Crystal; Space group; System; Theory; Poisson's ratio (Hill); Longitudinal sound speed in the polycrystalline material [km s⁻¹]; Transverse sound velocity vt of the polycrystalline aggregate [km s⁻¹]; Elastic-constant Debye temperature TD [K]; lab value
TiCoCuAl; No. 47; -; PBEsol; 0.322; 6.329; 3.243; 464.0; -
MgRhCuZn; No. 47; -; PBEsol; 0.305; 5.222; 2.764; 386.0; -
AlNbO4; F-43m; -; LDA; 0.408; 7.514; 2.958; 348.6; -
quaternary Heusler MnFeCoSi; -; -; BEEF-vdW; 0.286; 7.104; 3.892; 580.6; -
CsCl-type LiPd; -; -; PET-OMAD-S (machine-learned potential); 0.316; 4.156; 2.155; 307.9; -
CsCl-type CsI; Pm-3m; at 0.5 GPa; PBEsol; 0.251; 2.380; 1.373; 128.5; "CsI (CsCl structure, Pm-3m) at ambient pressure: transverse speed of sound 1.267 km/s (polycrystal, derived from elastic constants and density, VRH average); CsI (CsCl type, Pm-3m) at ambient pressure: longitudinal speed of sound 2.225 km/s (286 K, Hill average from single-crystal constants, ultrasonic pulse); CsI (Pm-3m) at ambient pressure: Debye temperature 124 K (single crystal, calorimetric, specific heat at 1.7-20 K); CsI (cubic, Pm-3m) at ambient pressure: Poisson's ratio 0.27 (polycrystal, 293 K)"
zinc-blende MgSe; F-43m; -; LDA; 0.362; 4.606; 2.144; 244.8; -
Cu₃Sn; No. 221; -; PET-OMAD-S (machine-learned potential); 0.361; 4.137; 1.928; 269.2; Cu3Sn (phase not stated): Poisson's ratio 0.299 (298 K)